Computed values

| compound | space group | measured | theory | remark | result |
|---|---|---|---|---|---|
| Sr2CoAl8 | P4/mmm, tetragonal | - | r2SCAN | - | ρ 3.45 g/cm³; signed distance to the hull of all other phases (positive above) 278 meV/atom; E_coh per atom 3.44 eV atom⁻¹; total DOS at the Fermi energy 0.32 per eV per atom |
| MgFeBr4 | P-1, triclinic | - | r2SCAN+U | - | highest magnetic moment on any atom 3.65 μ_B; μ_0M_s 0.00 T; energy change from FM to the most stable non-FM ordering -1 meV per magnetic atom |
| Fe4O3F5 | Cmcm, orthorhombic | - | r2SCAN+U | - | G 58 GPa; modulus of elasticity in tension 155 GPa |
| PrBi | Fm-3m | - | r2SCAN+rVV10 | - | ρ 8.38 g/cm³; signed distance to the hull of all other phases (positive above) -239 meV/atom; total DOS at the Fermi energy 0.12 per eV per atom |
| BaCu2O2 | I41/amd | - | HSE06, with r2SCAN's spin-orbit correction | - | calculated photodiode Eg 2.55 eV |
| alpha-PbO2-type SnO2 | Pbcn, orthorhombic | - | MPB, on r2SCAN with the gap of HSE06 | - | minimum pitch between two waveguides at 450 nm 819 nm |
| Fe5Ir3 | R-3m | - | r2SCAN+rVV10 | - | ρ 13.57 g/cm³; signed distance to the hull of all other phases (positive above) 146 meV/atom; E_coh per atom 5.93 eV atom⁻¹; total DOS at the Fermi energy 0.84 per eV per atom |
| GaGeI | Cmcm | - | r2SCAN+rVV10 | - | ρ 4.98 g/cm³; signed distance to the hull of all other phases (positive above) -8 meV/atom; E_coh per atom 3.13 eV atom⁻¹ |
| β-SnWO4 | - | - | r2SCAN | with spin-orbit coupling | signed distance to the hull of all other phases (positive above) 32 meV/atom |
| Ba3Rh(CN)3 | P6_3/m, hexagonal | - | G0W0 with spin-orbit coupling | - | calculated band gap Eg 1.29 eV |
| Dy5P4S | I4/m, tetragonal | - | r2SCAN | - | bulk modulus B0 95 GPa |
| CdAsP | Pna2_1, orthorhombic | - | r2SCAN | - | E_f -0.15 eV atom⁻¹ |
| CaLa2Sb2(310) surface | P4/mbm, tetragonal | - | r2SCAN+rVV10 | - | WF 3.35 eV |
| BaPb2Bi2 | R-3m | - | r2SCAN+rVV10 | - | bulk modulus B0 32 GPa |
| Y2In2S | R-3m, rhombohedral | - | r2SCAN | - | G 18 GPa; modulus of elasticity in tension 49 GPa |
| Y2TiAl3 | R-3m, rhombohedral | - | r2SCAN | - | net spin moment 0.00 μB per atom |
| BaPt | P6_3/mmc, hexagonal | volume = 30.01 Å³/atom (293 K, diffraction) | r2SCAN+rVV10 | - | volume 29.9 Å³/atom |
| TaNbB(001) surface | Cmcm, orthorhombic | - | r2SCAN+rVV10 | - | WF 3.74 eV |
| HgZnSeS | R3m, rhombohedral | - | AMSET without the carriers' screening of phonons (r2SCAN's bands fitted to HSE06's, with spin-orbit coupling) | - | POP share of the total hole scattering rate at 600 K (pure crystal) 94 %; ratio of the maximum p-type power factor along the best axis to the worst-axis power factor at the same carrier concentration (AMSET, 600 K) 1.1; doping-optimised p-type AMSET power factor along the most favourable axis at 600 K 15.0 μW/(cm K²); σ (p = 10¹⁹ cm⁻³, 600 K, AMSET) 17 S/cm; AMSET-calculated mobility at 600 K for a hole concentration of 10¹⁹ cm⁻³ 10 cm2/V·s |
| Nb3Mo13 | R-3m, rhombohedral | - | r2SCAN | - | net spin moment 0.00 μB per atom |
| ScMg2Zn | F-43m, cubic | - | r2SCAN, with independent particles | - | film extinction coefficient at 193 nm 2.05; film RI at 193 nm 0.39; thickness needed to block 193 nm light to OD 3 58 nm |
| NaCaP | F-43m, cubic | - | r2SCAN0 | - | calculated band gap Eg 3.43 eV |
| TiGeO4 | Cmmm, orthorhombic | - | derived from AMSET without the carriers' screening of phonons (r2SCAN's bands fitted to HSE06's, with spin-orbit coupling), and from the phonons' Boltzmann equation (r2SCAN) | - | peak p-type ZT at 900 K with the lattice thermal conductivity scaled from 300 K 0.0408 |
| ZrTa2N | P4/nmm | - | the Boltzmann equation for a metal (on r2SCAN's electron-phonon coupling, with PBEsol's spin-orbit correction) | - | electron mean free path at 300 K 3.6 nm; intrinsic (phonon-limited) resistivity ρ at 300 K 37.30 uOhm cm; electrical resistivity of a square nanowire 8 nm wide at 300 K (r2SCAN, with any SOC correction) 45.4 uOhm cm; r2SCAN Drude scattering time τ of electrons at 300 K, including any SOC correction 7.4 fs; ratio of worst-direction to best-direction resistivity in r2SCAN, after any SOC correction 1.59; electrical resistivity due to phonon scattering at 300 K in the direction of highest conductivity (r²SCAN plus any spin-orbit coupling correction) 32.66 uOhm cm |